Calculated properties

Ba6SiGeO2 (I-42m) by r2SCAN -> computed band gap 0.2 eV
SnGe3 (P-4m2) by PET-OMat-S (machine-learned potential) -> mean atomic volume 27 Å3/atom
Ru4Co2NiAl7 (C2/m) by rVV10 -> DOS within ~0.4 eV of EF 0.451 states/eV per atom
BaCo2Ge2 (I4/mmm) by PBEsol -> DOS within ~0.2 eV of EF 0.405 states/eV per atom
Tl2AgRhCl6 (Fm-3m) by PET-OMAD-S (machine-learned potential) (remark: without LO-TO splitting) -> highest Γ-point phonon frequency 323 cm^-1
C6H2Cl2O4 (P21/c) by HSE06+D3 -> computed band gap 2.0 eV
tantalum phosphide (TaP) (I41md), +1% strain applied along the [001] axis by PET-OMAD-S+D3(BJ) (machine-learned potential) -> mean atomic volume 15 Å3/atom
La3Ru2Sn3 (C2/m) by MS-B86bl -> formation energy from the elements -0.6 eV/atom
Na2ZnBr2I2 (P1) by r2SCAN -> average electron effective mass 0.38 m_0
alpha-iron(III) oxide, 5 GPa by PBEsol -> mean atomic volume 8 Å3/atom [experiment: Fe2O3 (R-3c) at ambient pressure: volume = 10.09 Å³/atom (diffraction)]
RuCo3Ag (R3m), 2 GPa by PBEsol -> DOS within ~0.2 eV of EF 1.166 states/eV per atom, spin polarisation of the electronic states near the Fermi level -34.16 %, highest spin magnetic moment among all atomic sites 1.680 Bohr magnetons
CsMg2Zn2As3 (Pmmm) by r2SCAN -> a 4.211 Å, b 4.412 Å, lattice parameter c 10.80 Å, crystallographic density Dx 4.445 g/cm^3, average nearest-neighbour interatomic distance 2.714 Å
Ag5S2Cl (C2/m) by GW (G₀W₀@HSE06) -> computed band gap 2.1 eV
Al6NAs5 (R3) by HSE06 -> B0 87 GPa
CoPtCuAl5 (P4mm) by r2SCAN -> mean atomic volume 14 Å3/atom
FeTiO3 (Pnma), on the lattice of CdTiO3 by r2SCAN -> average nearest-neighbour interatomic distance 2.025 Å, average distance from the Fe site to its 8 nearest neighbors 2.443 Å
YRu12B6 (R-3m) by HSE06 (remark: without LO-TO splitting) -> highest Γ-point phonon frequency 638 cm^-1
Si2C3 (C2/m), +1% uniaxial strain along [100] by WC -> computed min. direct gap 1.602 eV
Rh5Co (P4/mmm) by PBEsol+DMFT -> largest long-lived d-shell local moment in the paramagnetic state 0.903 Bohr magnetons, maximum equal-time d-shell moment 1.728 Bohr magnetons, effective mass enhancement 1.627
MoCo5PtAl (Amm2) by EAM (force field) (remark: without LO-TO splitting) -> highest Γ-point phonon frequency 330 cm^-1
Mn5Ge2 (C2/c) by HSE06 -> computed band gap 0.0 eV
C6H11AuCl2S3 (P212121), +1% strain applied along the [001] axis by r2SCAN+D3(BJ) -> average electron effective mass 2.33 m_0
Au2GaAsSe4 (I-4) by AM05 -> formation energy from the elements -0.1 eV/atom
Sr5Ag (P4/mmm), +2% biaxial strain in the (100) plane by PET-MAD-S 1.6 (machine-learned potential) -> mean atomic volume 48 Å3/atom